formula	symmetry	system	experimental value	functional	computed band-gap energy [eV]
(110)-oriented NaCl surface	-	8.1 Å film	bulk NaCl (Fm-3m): band gap 8.5 eV	HSE06@PBE	5.60
(010)-oriented orthorhombic Nb2VSn surface	Ama2	11.0 Å film	-	DFT-PBE	0.00
(110)-oriented GaSb surface	-	12.8 Å film	bulk GaSb (sphalerite, F-43m): band gap 0.7 eV	WC	0.42
monoclinic ordered SnSi0.5Ge1.5N4	Pm	-	-	PBE0	3.57
(10-10)-oriented wurtzite ZnS surface	-	13.3 Å film	bulk ZnS (P63mc): band gap 3.87 eV	LAK	3.01
trigonal Ba2SrTi3O9	P-3m1	-	-	DFT (r2SCAN)	2.19
Sc2Te3	R-3m	sheet, 3 layers	-	PBE+D2	0.23
(100)-oriented tetragonal BiSi2NbO8 surface	I-4m2	6.9 Å film	-	DFT-PBE	2.12
(100)-oriented orthorhombic SrBiO2Cl surface	Cmcm	8.5 Å film	bulk SrBiO2Cl (Cmcm): band gap 3.5 eV (powder)	r²SCAN+D3(BJ)	2.05
orthorhombic W2MoSi6	C222	-	-	HSEsol	0.33
monoclinic MoSSe	Cm	2D sheet, 2 layers	MoSSe (P3m1): optical gap 1.68 eV (film, 1 layer, photoluminescence)	r²SCAN+D3(BJ)	1.13
rhombohedral MgGeBr6	R3	2D sheet, 2 layers	-	hybrid DFT (HSE06)	2.54